Calculated properties

Task: estimate the r²SCAN result for monoclinic Au7 Na11 Pd2 in No. 8.
Answer: volume per atom 21.1 Å³/atom

Q: What does r2SCAN+rVV10 give for monoclinic manganese(III) hydroxide in No. 9?
A: The volume per atom is 7.7 Å³/atom.

Q: What does r²SCAN give for hexagonal Be3 Fe1 Tc2 in No. 194 (no spin)?
A: The volume per atom is 10.1 Å³/atom.

Q: What does r2SCAN+U give for trigonal Cl6 Ga1 Na1 V2 in No. 149?
A: The volume per atom is 23.9 Å³/atom.

Measurements on FeTi2O5 (Cmcm) find a volume of 11.62 Å³/atom (diffraction).
Task: estimate the r2SCAN+U result for triclinic iron dititanate in No. 1.
Answer: volume per atom 10.8 Å³/atom

Q: What does HSE06 give for monoclinic B1 Ca2 N5 in No. 12?
A: The volume per atom is 15.6 Å³/atom.

When K3BP2 (C2/c) is measured, the volume is 29.20 Å³/atom (diffraction).
Task: estimate the r²SCAN result for K3BP2 in C2/c.
Answer: volume per atom 29.0 Å³/atom

Task: estimate the r²SCAN result for orthorhombic Sn1 Y1 Zr1 in No. 62.
Answer: volume per atom 26.4 Å³/atom

Q: What does r2SCAN+rVV10 give for tetragonal Fe1 Gd1 Si1 in No. 129?
A: The volume per atom is 18.2 Å³/atom.

Task: estimate the r²SCAN result for TlNbF3 in Pm-3m.
Answer: volume per atom 16.7 Å³/atom

In the lab, Pb1 Pd2 Tm2 (P4/mbm) shows a volume of 21.30 Å³/atom (diffraction).
Q: What does PBE give for tetragonal Pb1 Pd2 Tm2 in No. 127?
A: The volume per atom is 22.1 Å³/atom.

Q: What does HSE06 give for rhombohedral Ba1 F3 Rb1 in No. 161?
A: The volume per atom is 23.9 Å³/atom.

Experiment gives PbSe (Fm-3m) a volume of 28.67 Å³/atom (298 K, diffraction).
Q: What does r2SCAN+rVV10 give for hexagonal lead selenide in No. 194?
A: The volume per atom is 29.2 Å³/atom.

Q: What does r²SCAN give for monoclinic B2 Ca1 Ru2 in No. 10?
A: The volume per atom is 13.3 Å³/atom.

Task: estimate the r2SCAN+U result for Li2SrCrO4 in I-42m.
Answer: volume per atom 11.7 Å³/atom

Task: estimate the r²SCAN result for NaCuZnS2 in P3m1.
Answer: volume per atom 18.1 Å³/atom

Measurements on LiGaS2 (Pna21) find a volume of 20.01 Å³/atom (diffraction).
Task: estimate the r²SCAN result for tetragonal lithium thiogallate in No. 122.
Answer: volume per atom 20.0 Å³/atom

Q: What does r2SCAN+rVV10 give for triclinic Au2 Br4 Pb1 in No. 2?
A: The volume per atom is 31.7 Å³/atom.

Q: What does r2SCAN+U give for monoclinic Ca4 Fe1 O5 in No. 12?
A: The volume per atom is 13.0 Å³/atom.

Task: estimate the r2SCAN+D4 result for monoclinic Ge1 I3 Li1 in No. 8.
Answer: volume per atom 38.2 Å³/atom

Q: What does PBE give for CeIr2 in Fd-3m (no spin)?
A: The volume per atom is 18.5 Å³/atom.

Q: What does r²SCAN give for tetragonal Li1 O4 Sr2 Tl1 in No. 139?
A: The volume per atom is 15.2 Å³/atom.

Task: estimate the r²SCAN result for monoclinic N4 Se4 Zr5 in No. 10.
Answer: volume per atom 17.8 Å³/atom

Q: What does r2SCAN+rVV10 give for La4Cu3Sb8 in I-42m?
A: The volume per atom is 26.1 Å³/atom.

Q: What does r²SCAN give for tetragonal Co3 Si1 Y1 in No. 99?
A: The volume per atom is 15.0 Å³/atom.

Experimentally, Bi (R-3m) has a volume of 35.38 Å³/atom (diffraction).
Q: What does r2SCAN+rVV10 give for tetragonal bismuth in No. 140?
A: The volume per atom is 31.9 Å³/atom.

Task: estimate the r²SCAN result for orthorhombic Pt2 Si1 Sn1 in No. 19.
Answer: volume per atom 18.1 Å³/atom

Task: estimate the PBEsol result for ThCr2Si2-type SrCo2Si2 in I4/mmm.
Answer: volume per atom 15.9 Å³/atom

Task: estimate the r²SCAN result for cubic Co7 Mg1 in No. 225.
Answer: volume per atom 11.4 Å³/atom

Q: What does r2SCAN+rVV10 give for tetragonal Co3 Fe3 Si2 in No. 132?
A: The volume per atom is 10.8 Å³/atom.

Q: What does r²SCAN give for rhombohedral Mn1 O6 Se2 Tl2 in No. 166?
A: The volume per atom is 16.3 Å³/atom.

Q: What does r2SCAN+U give for tetragonal K3 O12 U4 in No. 129?
A: The volume per atom is 16.4 Å³/atom.